PBE gives tetragonal InAlN2 [#115] (constrained to the ScInN2 lattice) a lowest Γ-point phonon frequency excluding acoustic modes (imaginary reported as negative) of 188.3 cm-1.
PBE gives orthorhombic AlGaInN3 [#44] ((001) biaxial strain, ε_∥ = +3.6%, ε_⊥ = 0) a conduction-band effective mass of 0.10 m_e.
PBE predicts that tetragonal FeNb2C2 [#127] has a theoretical E_g sampled on the k-grid (possibly larger than the full-zone gap, set to 0 when less than 0.1 eV) of 0.00 eV.
PBEsol gives orthorhombic AgW2 [#69] (remark: without LO-TO splitting) a highest-frequency Γ mode without LO–TO splitting of 182 cm-1.
LDA gives orthorhombic MoReO6 [#38] (remark: doubtful: it includes the strain energy of another functional's geometry) a heat of formation of -2.01 eV/atom.
As measured, unstrained CoSi (P213) has a highest zone-centre phonon of 420 cm⁻¹ (single crystal, infrared reflectivity). PBE predicts that epsilon-CoSi ((001)-plane biaxial strain: -1%) (remark: without LO-TO splitting) has a highest-frequency Γ mode without LO–TO splitting of 436 cm-1.
PET-OMat-S (machine-learned potential) gives Cs2PbGeBr6 [P4/mmm] a mean atomic volume of 39.6 Å³/atom.
PBE0@PBE gives In2GaAl3N6 [Cm] (+1.6% uniaxial strain along [010], other dimensions held) a theoretical direct band gap of 3.148 eV.
LDA gives orthorhombic TaVSi2 [#47] (under an applied pressure of 10 GPa) a cell parameter a of 3.302 Å, a b lattice parameter of 3.736 Å, a cell parameter along the c axis of 4.281 Å, a theoretical density of 9.058 g cm⁻³, an average nearest-neighbor distance ⟨d_NN⟩ of 2.493 Å and a minimum distance from V to its nearest neighbors of 2.493 Å.
r2SCAN gives trigonal W3TaN4 [#164] (remark: doubtful: it includes the strain energy of another functional's geometry) a heat of formation of -0.49 eV/atom.
PBEsol gives YScInN3 [P3m1] a conduction-band effective mass of 0.46 m_e.
PBEsol gives monoclinic Ca2TeO5 [#15] a conduction-band effective mass of 0.46 m_e.